Calculated properties

When AlAsCl7Li (P63mc) is calculated with r2SCAN+D4, the average volume per atom is 31.8 Å³/atom. We ran r²SCAN on cubic perovskite F3PbRb (Pm-3m) and found that its ΔEf is -2.65 eV atom⁻¹. We ran HSE on Bi2HfO4F2 (I4/mmm) and found that its calculated band gap is 4.06 eV. We ran r²SCAN on CeRhAs (P-6m2) and found that its average volume per atom is 20.1 Å³/atom. In experiments on CeRhAs (Pnma), the volume is 19.92 Å³/atom (diffraction). We ran r2SCANh on O6Pb2TeZn (R-3) and found that its average volume per atom is 12.8 Å³/atom. When AuIK6O2 (Fm-3m) is calculated with r2SCAN+rVV10, the magnetic moment is 0.00 μB/atom. We ran r²SCAN on Co2NbSn2V (P63/mmc) and found that its shear modulus G is 72 GPa and its Young's modulus of elasticity is 186 GPa. When Ba3I2O5Tb2 (I4/mmm) is calculated with r2SCAN+rVV10, the average volume per atom is 22.9 Å³/atom. When Be2IrLaRu2 (Cmmm) is calculated with r²SCAN, the shear modulus G is 55 GPa and the Young's modulus of elasticity is 149 GPa. We ran GGA-PBEsol on Mg (I4/mmm) (compare: elements) and found that its Eg (PBEsol) is 0.00 eV. In the lab, Mg (hex, P63/mmc) shows a band gap of 0 eV (a metal, no gap). We ran r2SCANh on Ca2H4Ru (I4/mmm) and found that its calculated minimum direct band gap is 0.48 eV, its density ρ is 3.41 g/cm^3 and its E_compound − E_competing phases is 59 meV per atom. When Ni4O8Sr (R-3m) is calculated with r2SCAN+U, the average volume per atom is 12.8 Å³/atom. When LuGeCl7 (P-3) is calculated with HSEsol, the calculated band gap is 6.02 eV. We ran GGA-PBE on GeNi3Sc2 (P63/mmc) and found that its ΔEf is -0.66 eV atom⁻¹. We ran HSE on B2O4Zn (C2) and found that its magnetic moment is 0.00 μB/atom. We ran GGA-PBE on GeMnSr (P4/nmm) and found that its ΔEf is -0.34 eV atom⁻¹. We ran r2SCAN+rVV10 on AlI4NbSe4 (P-1) and found that its density ρ is 4.48 g/cm^3, its E_compound − E_competing phases is 38 meV per atom, its atomisation energy per atom is 3.32 eV atom⁻¹ and its total DOS at the Fermi energy is 0.39 per eV per atom. We ran GGA-PBE on CeIr3 (Pm-3m) and found that its ΔEf is -0.52 eV atom⁻¹. When GaSe8Ta4 (F-43m) is calculated with r²SCAN, the average volume per atom is 21.9 Å³/atom. Measurements on it find a volume of 21.37 Å³/atom (293 K, diffraction). When K3NaO2 (Ibam) is calculated with HSE, the calculated minimum direct band gap is 3.14 eV and the density ρ is 2.41 g/cm^3. When B5Ca2Pt9 (P3m1) is calculated with r²SCAN, the density ρ is 12.87 g/cm^3, the E_compound − E_competing phases is 39 meV per atom, the atomisation energy per atom is 5.95 eV atom⁻¹ and the total DOS at the Fermi energy is 0.40 per eV per atom. We ran r²SCAN on MgMnN2 (I41/amd) and found that its ΔEf is -0.72 eV atom⁻¹. When Ba2NiO5Sr2 (R-3m) is calculated with r2SCAN+U, the magnetic moment is 0.20 μB/atom. We ran the Bethe-Salpeter equation (on r2SCAN's bands, from HSE06's gap) on F6LiRb2Y (Fm-3m) (gap: HSE06) and found that its first bright exciton energy (based on the HSE06 gap) is 7.28 eV. We ran GGA-PBEsol on F5K2Mn (P-1) and found that its ΔEf is -2.66 eV atom⁻¹. We ran r2SCAN+rVV10 on CdFeS2 (I-42d) and found that its average volume per atom is 21.9 Å³/atom. When cubic AsCa3N is calculated with GGA-PBE, the density ρ is 3.21 g/cm^3 and the atomisation energy per atom is 3.88 eV atom⁻¹. We ran r²SCAN on Ga2InOs (P21/c) and found that its density ρ is 9.50 g/cm^3, its E_compound − E_competing phases is 7 meV per atom and its atomisation energy per atom is 4.27 eV atom⁻¹. We ran r²SCAN on Y4NiSb4 (Immm) and found that its ΔEf is -1.23 eV atom⁻¹. We ran r2SCAN+D4 on Au2IBr (C2/m) and found that its average volume per atom is 31.2 Å³/atom. When Ti2HgN (P63/mmc) is calculated with r²SCAN, the ΔEf is -1.14 eV atom⁻¹. When LiNiSi2 (Fm-3m) is calculated with GGA-PBE, the ΔEf is -0.16 eV atom⁻¹.